Computed values

formula  symmetry  case  experimental value  functional  remark  highest zone-center phonon frequency [cm⁻¹]
Ag-Au-Bi compound AgAuBi2  Immm  -  -  DFT (PBE)  without LO-TO splitting  146
tetragonal rutile VO2  -  -  VO2 (low-temperature phase, P21/c): highest zone-centre phonon = 710 cm⁻¹ (infrared-active, E perpendicular to a_m, infrared spectroscopy)  PET-OMat-S (machine-learned potential)  doubtful: it relaxed to a cell whose proportions differ from the given one's by over 8%; without LO-TO splitting  767
GeSi3  P-4m2  ε_biax = -3% in the (001) plane  Si0.75Ge0.25 (diamond-type random alloy, Fd-3m): highest zone-centre phonon = 502 cm⁻¹ (film, 300 K, Raman scattering)  Tersoff (force field)  without LO-TO splitting  540
γ-TiAl  P4/mmm  uniaxially strained by -2% along [100]  -  MACE-MPA-0 (machine-learned potential)  without LO-TO splitting  267
RuSi2  Fm-3m  -  -  DFT (PBE)  without LO-TO splitting  251
wurtzite AlSb  P63mc  +0.75% biaxial strain in the (0001) plane  unstrained AlSb (F-43m): highest zone-centre phonon = 319 cm⁻¹ (infrared reststrahlen reflectivity)  DFT-LDA  without LO-TO splitting  322
LiSnS3 (lithium tin sulfide)  P4mm  -  -  MACE-MPA-0 (machine-learned potential)  without LO-TO splitting  349
SnSiO4  Cmmm  ε_biax = -2% in the (001) plane  -  DFT (PBE)  without LO-TO splitting  842
Zn2SeTe  P3m1  uniaxially strained by +1% along [0001]  -  DFT-LDA  without LO-TO splitting  218
Sn7S2Se5  R-3m  -  -  MACE-MPA-0 (machine-learned potential)  without LO-TO splitting  205
LiPbN (lithium lead nitride)  P42/mmc  -  -  PET-MAD-S 1.6 (machine-learned potential)  without LO-TO splitting  730
CrMn2Ni3P3  Amm2  -  -  PET-OMat-S (machine-learned potential)  without LO-TO splitting  395
Al2PAs  P3m1  -  -  PBE+D3(BJ)  without LO-TO splitting  422
In4TeSe2S  P3m1  -  -  SevenNet-l3i5+D3(BJ) (machine-learned potential)  without LO-TO splitting  256
purple plague (AuAl2)  -  +1.5% axial strain along [001] at fixed cross-section  -  EAM (force field)  without LO-TO splitting  188
W3GaC  Pm-3m  -  -  DFT (PBEsol)  without LO-TO splitting  763
W-Mo compound WMo2  P-3m1  ε_biax = -1% in the (0001) plane  -  r2SCAN meta-GGA  without LO-TO splitting  251
alpha-Ga2O3  -  -  Ga2O3 (corundum, R-3c): highest zone-centre phonon = 686.7 cm⁻¹ (film, Raman scattering)  r2SCAN meta-GGA  without LO-TO splitting  700
Ga2AlAs3 (gallium aluminum arsenide)  P3m1  ε_biax = +1.5% in the (0001) plane  -  GFN1-xTB (tight binding)  without LO-TO splitting  323
LuTaO4 (lutetium tantalum oxide)  R-3m  -  -  PET-OMat-S+D3(BJ) (machine-learned potential)  without LO-TO splitting  711
Ti4CN3  Pmmm  -  -  GFN1-xTB (tight binding)  without LO-TO splitting  544
CdZnSSe  P3m1  +1% biaxial strain in the (0001) plane, other dimensions held  -  DFT (PBE)  without LO-TO splitting  273
La-Li compound LaLi  Pm-3m  at the lattice parameters of LaMg  -  DFT (PBEsol)  without LO-TO splitting  293
HfSe2 (hafnium selenide)  -  free-standing 2D crystal, at the lattice parameters of HfS2  -  PET-OMAD-S (machine-learned potential)  without LO-TO splitting  231
LiCuB2Si2  P-3m1  -  -  PET-OMat-S (machine-learned potential)  without LO-TO splitting  773
wurtzite MgO  P63mc  -  MgO (rocksalt, Fm-3m): highest zone-centre phonon = 396.5 cm⁻¹ (single crystal, 295 K, infrared reflectance)  DFT (PBEsol)  without LO-TO splitting  526
Pd-Au compound Pd3Au  Pm-3m  at the lattice parameters of Ag3Au  -  PET-OMAD-S (machine-learned potential)  without LO-TO splitting  164
CdHgSe2 (cadmium mercury selenide)  P-4m2  ε_biax = -4.5% in the (001) plane  -  DFT (PBE)  without LO-TO splitting  170
WZ InAs  -  -  InAs (P63mc): highest zone-centre phonon = 217.2 cm⁻¹ (nanostructure, 78 K, Raman scattering)  GFN1-xTB (tight binding)  without LO-TO splitting  232
SnPbSSe  R3m  -  -  vdW-DF-cx  without LO-TO splitting  189
PtCoSi2  Pmn21  -  -  MACE-MPA-0 (machine-learned potential)  without LO-TO splitting  422
Nb3Mo5N8 (niobium molybdenum nitride)  Cm  -  -  PET-MAD-S 1.6 (machine-learned potential)  without LO-TO splitting  595